First-principles data

Formula	Symmetry	System	Theory	Result	experiment
orthorhombic CaLa2Ni2	No. 65	(110) surface plane, 12.1 Å thick film	r2SCAN+rVV10	work function 2.65 eV	-
monoclinic MgCdZn2Si2O8	No. 6	-	PBEsol	static permittivity 14.5	-
monoclinic TaNb2W8	No. 12	(001) surface plane, 20.6 Å thick film	PBEsol	work function 3.96 eV	-
HfNbVMoO6	R3	-	SCAN+rVV10	largest spin moment on one atom 2.294 μB	-
Pb2SeTe	Pmmn	-	MGGAC	calculated widest gap near the Fermi level 1.007 eV; calculated gap between filled and empty levels 1.007 eV	PbSe0.5Te0.5 (alloy, Fm-3m): band gap = 0.3 eV (300 K, optical gap)
Mo	Im-3m	-	PBEsol	density of states within about 0.4 eV of the Fermi level 0.664 states/eV per atom	-
Ca4Bi6O13	Pm	K substituting for Ca, 1 in 8	DD-PBE0	calculated gap between filled and empty levels 1.821 eV; net spin moment of the cell 1 μB; largest spin moment on one atom 0.227 μB	-
trigonal Ti6Ge2Si	No. 157	-	LDA	density of states within about 0.4 eV of the Fermi level 0.746 states/eV per atom	-